Calculated properties

Q: What does PET-MAD-S 1.6 (machine-learned potential) give for the tantalum niobium silicide TaNb<sub>2</sub>Si<sub>2</sub> [P4/mbm]?
A: The volume per atom is 15.8 A^3/atom.

Task: estimate the r²SCAN-L result for MoWGe4 [Cmmm] (1 + 1 superlattice).
Answer: volume per atom 15.3 A^3/atom

Task: estimate the PET-MAD-S 1.6 (machine-learned potential) result for intermetallic Ag<sub>4</sub>PtAu [P-3m1] (superlattice with 1/1 periodicity).
Answer: volume per atom 17.0 A^3/atom

Q: What does r2SCAN give for intermetallic Zr<sub>4</sub>FeCo [I422]?
A: The volume per atom is 18.5 A^3/atom.

Q: What does PBEsol give for Al<sub>4</sub>Mg<sub>4</sub>SiZn [Pmmm] (superlattice with 1/1 periodicity)?
A: The volume per atom is 18.0 A^3/atom.

Q: What does AM05 give for tetragonal BaO<sub>2</sub> [I4/mmm]?
A: The volume per atom is 16.6 A^3/atom.
When it is measured, the volume is 16.52 Å³/atom (diffraction).

Task: estimate the PBEsol result for Ti6O [P-31m].
Answer: volume per atom 14.8 A^3/atom
Measurements on it find a volume of 15.43 Å³/atom (diffraction).

Q: What does AM05 give for the lithium lanthanum copper phosphide LiLaCu<sub>2</sub>P<sub>2</sub> [P-3m1]?
A: The volume per atom is 15.6 A^3/atom.

Q: What does r2SCAN give for Ca<sub>6</sub>S<sub>4</sub>SeTe [C2]?
A: The volume per atom is 25.2 A^3/atom.

Q: What does PET-OMat-S (machine-learned potential) give for the molybdenum palladium nickel germanide MoPdNi<sub>2</sub>Ge<sub>2</sub> [P4mm]?
A: The volume per atom is 13.9 A^3/atom.

Q: What does r2SCAN give for TiSiO4 [I41/amd]?
A: The volume per atom is 9.7 A^3/atom.

Task: estimate the MACE-MPA-0 (machine-learned potential) result for intermetallic Mg<sub>2</sub>CoCd<sub>3</sub> [R-3m].
Answer: volume per atom 20.0 A^3/atom

Task: estimate the MACE-MPA-0 (machine-learned potential) result for intermetallic Pt<sub>2</sub>AgGa [P4/mmm].
Answer: volume per atom 15.8 A^3/atom

Task: estimate the EAM (force field) result for Ta4W2TiAl [P4/mmm] (1 + 1 superlattice) (remark: doubtful: it relaxed to a cell whose proportions differ from the given one's by over 8%).
Answer: volume per atom 17.4 A^3/atom

Q: What does r2SCAN give for intermetallic W<sub>2</sub>RuAg [P4/mmm]?
A: The volume per atom is 15.3 A^3/atom.

Task: estimate the PBEsol result for CdHgMg4S2Te3Se [Cm] (2 + 2 superlattice).
Answer: volume per atom 28.8 A^3/atom

Task: estimate the r2SCAN result for intermetallic TiIr<sub>2</sub>Cu [P4/mmm].
Answer: volume per atom 13.8 A^3/atom

Task: estimate the r2SCAN result for the barium calcium sulfide Ba<sub>3</sub>Ca<sub>3</sub>S<sub>5</sub> [Cm] (superlattice with 1/1 periodicity).
Answer: volume per atom 30.4 A^3/atom

Task: estimate the PBEsol result for the iridium tin selenide IrSnSe [P2<sub>1</sub>/c].
Answer: volume per atom 20.0 A^3/atom

Task: estimate the MACE-MPA-0 (machine-learned potential) result for intermetallic La<sub>2</sub>FeRuAl<sub>6</sub> [P4/mmm] (superlattice with 2/2 periodicity).
Answer: volume per atom 20.2 A^3/atom

Q: What does MACE-MPA-0 (machine-learned potential) give for the cobalt molybdenum arsenide CoMoAs<sub>2</sub> [P6<sub>3</sub>/mmc]?
A: The volume per atom is 15.1 A^3/atom.

Task: estimate the PET-MAD-S 1.6 (machine-learned potential) result for the zirconium titanium telluride ZrTiTe<sub>2</sub> [P-6m2] (superlattice with 4/4 periodicity).
Answer: volume per atom 22.9 A^3/atom

Q: What does HSE06 give for AgH<sub>4</sub>Li<sub>3</sub>S<sub>4</sub> [P2]?
A: The volume per atom is 16.4 A^3/atom.

Task: estimate the r2SCAN result for intermetallic W<sub>2</sub>RhAg [P4/mmm].
Answer: volume per atom 15.4 A^3/atom

Task: estimate the rigid-ion Morse (force field) result for GeO<sub>4</sub>Sn [Pmma] (superlattice with 2/2 periodicity).
Answer: volume per atom 11.7 A^3/atom

Task: estimate the PET-OMat-S (machine-learned potential) result for intermetallic SrNiCu<sub>2</sub> [R3m].
Answer: volume per atom 19.4 A^3/atom

Q: What does SG4 give for intermetallic AgAu [P4/mmm] (superlattice with 3/3 periodicity)?
A: The volume per atom is 16.9 A^3/atom.

Task: estimate the r2SCAN result for D022 Al<sub>3</sub>Ta [I4/mmm].
Answer: volume per atom 15.6 A^3/atom
Experimentally, it has a volume of 15.75 Å³/atom (293 K, diffraction).

Task: estimate the PBEsol result for the copper indium telluride CuInTe<sub>2</sub> [Pmn2<sub>1</sub>].
Answer: volume per atom 29.6 A^3/atom
Experiment gives CuInTe2 (I-42d) a volume of 29.33 Å³/atom (diffraction).

Q: What does PET-OMat-S (machine-learned potential) give for intermetallic Ir<sub>2</sub>Rh<sub>4</sub>Al<sub>3</sub>Ga<sub>3</sub> [Pmmm] (superlattice with 1/1 periodicity)?
A: The volume per atom is 13.8 A^3/atom.

Q: What does PET-OMat-S (machine-learned potential) give for intermetallic Mg<sub>4</sub>TiIn [Amm2]?
A: The volume per atom is 21.7 A^3/atom.

Task: estimate the PET-OMAD-S (machine-learned potential) result for intermetallic Cu<sub>3</sub>Ru<sub>3</sub>Ir<sub>2</sub> [P-3m1] (superlattice with 2/2 periodicity).
Answer: volume per atom 13.0 A^3/atom